{"compound": "chalcopyrite copper gallium diselenide", "method": "AM05", "volume per atom [A^3/atom]": 21.6, "experiment": "volume 21.76 Å³/atom (293 K, diffraction)"}
{"compound": "orthorhombic FeLa₄Sb₂Se₁₀", "space_group": "Pbcm", "method": "r2SCAN+D3", "remark": "D3 may have made this false", "volume per atom [A^3/atom]": 25.2, "experiment": "volume 25.19 Å³/atom (293 K, diffraction)"}
{"compound": "tetragonal diiron boride", "space_group": "I4/mcm", "method": "revPBE", "volume per atom [A^3/atom]": 9.2, "experiment": "volume 9.24 Å³/atom (diffraction)"}
{"compound": "RbAuCl4", "space_group": "C2/c", "method": "r2SCANh", "volume per atom [A^3/atom]": 29.8, "experiment": "volume 29.33 Å³/atom (diffraction)"}